Experiment gives PbTiO3 (P4mm) a = 3.902, c = 4.147 Å (tetragonal). Within DFT (PBEsol), tetragonal lead titanium oxide (remark: doubtful) is found to have a lattice parameter c of 4.190 Å and a d_min(Ti–first shell) of 1.776 Å.

Within PET-MAD-S 1.6 (machine-learned potential), ordered AlAs0.5Sb0.5 (R3m) is found to have a formation energy per atom of -0.39 eV/atom.

ordered W0.5Mo0.5Se2 (P-6m2) (+4.5% biaxial strain in the (0001) plane) was studied in vdW-DF-C09, where its lowest optical-branch frequency at the BZ center (negative for an imaginary mode) equals 19.26 cm-1.

MoReS2Se2 (Cm) (-0.8% biaxial strain in the (100) plane) was studied in PBE+D3(BJ), where its cell volume per atom equals 18.0 Å³ per atom.

When unstrained NiCl2 (R-3m) is measured, the volume is 20.31 Å³/atom (diffraction). Within rev-vdW-DF2, CdCl2-type nickel dichloride (R-3m) (-2% biaxial strain in the (0001) plane) is found to have a cell volume per atom of 18.9 Å³ per atom.

the Co-Ir compound CoIr2 (P-3m1) (+3% biaxial strain in the (0001) plane) was studied in DFT (PBEsol), where its DOS within ~0.2 eV of E_F equals 1.145 states/eV per atom, its average v_F equals 4.318 10⁵ m/s, its spin polarization near the Fermi level equals -21.06 %, its largest atomic spin magnetic moment equals 1.638 μB, its ΔE vs. the undeformed cell equals 49.47 meV/atom and its mean in-plane stress (negative in compression) equals 19.14 GPa.

Within PET-MAD-S 1.6 (machine-learned potential), ordered Sc0.8Al0.2N (R-3m) is found to have an elastic stiffness coefficient c44 of 160.2 GPa, a VRH Poisson's ratio of 0.190, a longitudinal acoustic velocity (polycrystalline average) of 9.973 km/s, a polycrystalline shear wave velocity of 6.170 km/s and an elastic Debye temperature θ_D of 920.8 K.

In the lab, KNbO3 (P4mm) shows a volume of 12.98 Å³/atom (diffraction). Within DFT (PBE), rhombohedral potassium niobium oxide (R3m) is found to have a cell volume per atom of 13.4 Å³ per atom.

magnesium tin nitride (MgSnN2) (R3m) (on the lattice of MgGeN2) was studied in PET-OMAD-S (machine-learned potential) (remark: without LO-TO splitting), where its ω_max(Γ) equals 773 cm-1.

Within AM05, ordered Hf0.5Zr0.5O2 (P-4m2) (at 9 GPa) is found to have a calculated smallest valence-to-conduction band gap at the same k-point of 4.366 eV.

Within PBE+U, Dy2Gd2B5 (Pbam) is found to have a cell volume per atom of 18.7 Å³ per atom.

Within DFT (PBEsol), Hf2Zr4CP5 (P3m1) is found to have a cell volume per atom of 16.8 Å³ per atom.

Within DFT (PBEsol), the Fe-Pt compound Fe5Pt (P-3m1) is found to have a DOS within ~0.2 eV of E_F of 0.975 states/eV per atom, a spin polarization near the Fermi level of -61.77 % and a largest atomic spin magnetic moment of 2.815 μB.

Within DFT (PBE), ordered In0.5Al0.5 (R-3m) is found to have a lowest optical-branch frequency at the BZ center (negative for an imaginary mode) of 48.71 cm-1.

terbium rhodium silicide (TbRhSi3) (I4mm) (-1.5% biaxial strain in the (001) plane) was studied in DFT (PBE), where its calculated energy band gap equals 0.00 eV.

Within SevenNet-l3i5 (machine-learned potential), SnBrCl (P4/nmm) is found to have a formation energy per atom of -0.90 eV/atom.